Simulation summary

DFT (PBEsol) run on ZrS (P4/nmm, tetragonal), +3% biaxial strain in the (110) plane finished: volume = 18 Å³ per atom [observed: unstrained ZrS (P4/nmm): volume = 19.88 Å³/atom (diffraction)]
PET-MAD-S 1.6 (machine-learned potential) run on AuAg2Te2 (C2/m, monoclinic), +1.2% biaxial strain in the (010) plane finished: volume = 25 Å³ per atom
BEEF-vdW run on U2Fe3Si (P6_3/mmc, hexagonal) (remark: doubtful: a missing or small moment may come from starting with too little spin, or none) finished: density of states within about 0.4 eV of the Fermi level = 1.562 states/eV per atom
HSE06+D3 run on C2H7NS (Cc, monoclinic) finished: lattice constant a = 5.168 Å, lattice constant c = 8.779 Å, density = 1.241 g/cm³, mean distance to the nearest neighbour = 1.141 Å, β of the conventional cell = 100.5 °, shortest distance from C to its first shell of neighbours = 1.091 Å [observed: a = 5.187, b = 9.311, c = 8.847 Å (193 K, X-ray diffraction, on the paper's own axes)]
LDA+U+SOC run on RbGdTe2 (R-3m, rhombohedral), on the lattice of RbCeTe2 finished: net magnetic moment = 1.7 μB per atom
DFT (r2SCAN) run on HfV2Te4 (Cm, monoclinic) finished: density = 7.192 g/cm³, mean distance to the nearest neighbour = 2.808 Å, lattice constant a = 14.55 Å, lattice constant b = 4.045 Å, lattice constant c = 7.006 Å, β of the conventional cell = 117.6 °
DFT (r2SCAN) run on HMgOF (Pmn2_1, orthorhombic) finished: formation energy = -2.6 eV per atom
DFT (LDA) run on Sc3RuIr2Ga3 (P-62m, hexagonal) (remark: doubtful: it includes the strain energy of another functional's geometry) finished: formation energy = -0.8 eV per atom
PET-OMat-S (machine-learned potential) run on Pb5Se4Te (I4/m) finished: formation energy = -0.5 eV per atom
TM run on IrIn2BiO8 (Cmmm, orthorhombic) (remark: doubtful: it includes the strain energy of another functional's geometry) finished: formation energy = -1.2 eV per atom
DFT (PBEsol) run on HfTiSi (P4/nmm, tetragonal) finished: volume = 17 Å³ per atom
HLE16 run on K2HgGeSe4 (I-42m, tetragonal) finished: computed band gap = 2.2 eV
DFT (LDA) run on InGaWO6 (P-31c, trigonal), -1.5% uniaxial strain along [0001] finished: computed smallest direct gap = 2.721 eV
DFT (r2SCAN) run on Fe2Ni (Immm, orthorhombic), -1% biaxial strain in the (010) plane (remark: doubtful: it relaxed to a cell whose proportions differ from the given one's by over 8%) finished: density of states within about 0.2 eV of the Fermi level = 0.533 states/eV per atom, mean Fermi velocity = 4.612 10⁵ m/s, spin polarisation near the Fermi level = -51.43 %, largest spin moment on one atom = 2.905 μB, energy relative to the unstrained cell = 1.114 meV/atom, mean in-plane stress, positive in tension = -1.531 GPa
MACE-MPA-0 (machine-learned potential) run on LaOs2Ge2 (I4/mmm, tetragonal) finished: elastic constant C44 = 64.41 GPa, Poisson's ratio (Hill average) = 0.271, longitudinal speed of sound in a polycrystal = 4.237 km/s, transverse speed of sound in a polycrystal = 2.374 km/s, elastic Debye temperature = 292.9 K
DD-RSH-CAM run on C4HN5 (P2_1/c, monoclinic), +1.5% uniaxial strain along [100] finished: computed smallest direct gap = 7.085 eV
MACE-MPA-0 (machine-learned potential) run on Mn4Fe8NiPt (C2, monoclinic) finished: formation energy = 0.0 eV per atom
hybrid DFT (HSE06) run on HgSnF6 (R-3), on the lattice of HgVF6 finished: computed smallest direct gap = 4.507 eV
AK13 run on InAl3As3Sb (Amm2, orthorhombic) finished: mean electron effective mass = 0.16 electron masses
DFT (PBEsol) run on GaVO4 (I41/amd) finished: mean electron effective mass = 1.76 electron masses
SevenNet-l3i5 (machine-learned potential) run on Zr5W3 (P4/mmm, tetragonal) (remark: doubtful: it relaxed to a cell whose proportions differ from the given one's by over 8%) finished: lowest optical phonon at the zone centre (negative if imaginary) = 47.58 cm⁻¹
r2SCAN-L run on PtInGa (P4/nmm) finished: density of states within about 0.2 eV of the Fermi level = 0.404 states/eV per atom
hybrid DFT (HSE06) run on NbSn2S3Se3 (R3, rhombohedral), at 2 GPa (remark: doubtful: the average over energy may be far from the value at the Fermi level itself, and can even change the other way) finished: density of states within about 0.2 eV of the Fermi level = 0.175 states/eV per atom
r2SCAN+D4 run on C7H6N4O (P-1, triclinic) finished: hole mass (harmonic mean over directions) = 4.798 m_e
DFT (r2SCAN) run on ZrAuPb (Pnma, orthorhombic) finished: formation energy = -0.2 eV per atom
DFT (PBEsol) run on In2PbZrO6 (R3) finished: mean electron effective mass = 1.04 electron masses
DFT (r2SCAN) run on TiTaNbN3 (P3m1), at 6 GPa finished: change in volume = -1.806 %
PET-MAD-S 1.6 (machine-learned potential) run on Y2ZrIr3 (P4/mmm, tetragonal) finished: shear modulus (Hill average) = 37.81 GPa, Young's modulus (Hill average) = 104.2 GPa, elastic constant C11 = 167.2 GPa, elastic constant C12 = 128.3 GPa, elastic constant C13 = 120.7 GPa, elastic constant C33 = 204.0 GPa
r2SCAN+rVV10 run on Ga2Hf2O7 (C2/m, monoclinic) finished: mean electron effective mass = 0.43 electron masses
hybrid DFT (HSE06) run on In2BNP2 (Cm, monoclinic) finished: computed band gap = 0.5 eV
DFT (PBEsol) run on CsMg3CdSb3 (Pmm2, orthorhombic) finished: formation energy = -0.4 eV per atom
DFT (r2SCAN) run on Hf9Cd3CN2 (P-3m1, trigonal) finished: density of states within about 0.4 eV of the Fermi level = 0.477 states/eV per atom